First-principles data

At the r²SCAN level, ScCuCr<sub>2</sub>S<sub>4</sub> in P4/mmm (at p = 2.5 GPa) shows a volume of 16.1 Å³ per atom.
According to HSEsol, PbSiP<sub>2</sub> in P3m1 (+0.8% equibiaxial strain in (0001)) has a calculated band gap of 0.77 eV.
At the GGA-PBEsol level, PbGe<sub>4</sub>S<sub>5</sub> in I4/mmm (at the lattice parameters of PbSn<sub>4</sub>S<sub>5</sub>) (remark: doubtful: the gap is so narrow that the bands may be inverted) shows an electron effective mass of 0.22 electron masses.
As measured, BaZrO3 (Pm-3m) has a volume of 14.73 Å³/atom (diffraction). At the SevenNet-l3i5 (machine-learned potential) level, cubic BaZrO<sub>3</sub> (relaxed from Pm-3m) shows a volume of 15.4 Å³ per atom.
At the GGA-PBE level, K<sub>2</sub>WAuF<sub>6</sub> in Fm-3m shows a volume of 24.2 Å³ per atom.
According to LDA, MoTi2Se6 in C2/m (remark: doubtful: it includes the strain energy of another functional's geometry) has a formation energy of -0.90 eV per atom.
At the LAK level, B1 MgO (under biaxial strain of +4.5% in the (111) plane, other dimensions fixed) shows an energy relative to the unstrained cell of 45.27 meV/atom and a mean in-plane stress, positive in tension of 16.64 GPa.
At the GGA-PBEsol level, K<sub>3</sub>TaNb<sub>2</sub>O<sub>9</sub> in P4mm (uniaxial strain ε = +3% along [110]) shows an energy relative to the unstrained cell of 8.915 meV/atom and a uniaxial stress, positive in tension of 7.699 GPa.
According to GGA-PBEsol, Fe<sub>2</sub>SSe in P2<sub>1</sub>/m (uniaxial strain ε = -1% along [100]) has a magnetic moment of 0.01 μB per atom.
At the GGA-PBE level, TaNbMo<sub>2</sub>Co<sub>8</sub> in P3m1 (remark: doubtful) shows a magnetic moment of 0.21 μB per atom.
At the LDA level, TiCrS3 in R3c shows a density of states within about 0.2 eV of the Fermi level of 0.427 states/eV per atom, a spin polarisation near the Fermi level of -80.71 % and a largest spin moment on one atom of 2.110 μB.
At the rSCAN level, Ta2Ti2CN3 in Pmm2 (remark: doubtful: it includes the strain energy of another functional's geometry) shows a formation energy of -1.43 eV per atom.
As measured, MnZn (Pm-3m) has a volume of 14.47 Å³/atom (diffraction). At the rSCAN level, MnZn in Pm-3m (remark: doubtful) shows a volume of 14.3 Å³ per atom.
At the PBEsol+U level, WTiO<sub>4</sub> in I-4m2 (-1.5% equibiaxial strain in (001)) shows a density of states within about 0.2 eV of the Fermi level of 0.257 states/eV per atom.
According to SevenNet-0 (machine-learned potential), SrNiPt in Imma (remark: without LO-TO splitting) has a highest zone-center phonon of 194 cm⁻¹.
According to rSCAN, VNbO<sub>4</sub> in Cmmm (remark: doubtful: it includes the strain energy of another functional's geometry) has a formation energy of -2.71 eV per atom.
At the GGA-PBE level, In<sub>4</sub>PAsSb<sub>2</sub> in R3m (+2% equibiaxial strain in (0001)) shows a volume of 33.6 Å³ per atom.
According to GGA-PBE, Sr2TiSnO6 in Fm-3m has a calculated band gap of 3.21 eV.
At the GGA-PBEsol level, CSi<sub>3</sub>O<sub>8</sub> in Cmmm shows a volume of 7.5 Å³ per atom.
At the PBE+U level, Na<sub>2</sub>AgFeO<sub>3</sub> in P2<sub>1</sub>/c shows a largest spin moment on one atom of 4.160 μB.
According to GGA-PBEsol, PtAl<sub>2</sub> in I4/mmm (-2% equibiaxial strain in (001)) has a density of states within about 0.2 eV of the Fermi level of 0.229 states/eV per atom and a mean Fermi velocity of 9.646 10⁵ m/s.
At the vdW-DF-cx+U level, TiCrO2Br2 in Pmm2 shows a magnetic moment of 0.67 μB per atom.
According to PBE+D4, AuCuBr<sub>2</sub> in P-4m2 has a volume of 23.2 Å³ per atom.
According to SCAN, Pb<sub>3</sub>SnTi<sub>2</sub>O<sub>9</sub> in Pmm2 (remark: doubtful: it includes the strain energy of another functional's geometry) has a formation energy of -2.28 eV per atom.
According to GGA-PBEsol, SiSn in Pmma (-2.4% equibiaxial strain in (100)) has a calculated band gap of 0.00 eV.
According to GGA-PBE, Zn<sub>5</sub>S<sub>4</sub>Te in R3m has a formation energy of -0.75 eV per atom.
At the PBE+D3(BJ) level, a 2D sheet of CdSnBr<sub>6</sub> shows a calculated smallest direct gap of 1.839 eV.
Measurements on unstrained PbTiO3 (P4mm) find a density of 7.9 g/cm³ (single crystal). Measurements on unstrained PbTiO3 (macedonite, tetragonal, P4mm) find a = 3.889 Å. According to GGA-PBEsol, macedonite (PbTiO<sub>3</sub>) (uniaxial strain ε = +2.4% along [110]) has a lattice constant a of 3.925 Å, a density of 8.028 g/cm³, a mean distance to the nearest neighbour of 2.013 Å, a shortest distance from O to its first shell of neighbours of 1.786 Å and a longest distance from O to its first shell of neighbours of 1.983 Å.
According to GGA-PBEsol, ZrSi<sub>4</sub>C<sub>5</sub> in R3m (remark: doubtful: it includes the strain energy of another functional's geometry) has a formation energy of -0.11 eV per atom.
At the GGA-PBE level, CrMnPAs in P3m1 shows a magnetic moment of 0.95 μB per atom.
At the vdW-DF2 level, SrPbZr<sub>2</sub>O<sub>6</sub> in I-42m (remark: doubtful: it includes the strain energy of another functional's geometry) shows a formation energy of -3.24 eV per atom.
Measurements on SrHfO3 (Pnma) find a band gap of 6.1 eV (film, spectroscopic ellipsometry). At the HSE06@PBE level, SrHfO<sub>3</sub> in Imma (uniaxial [100] strain of +1%, laterally clamped) shows a calculated smallest direct gap of 5.948 eV.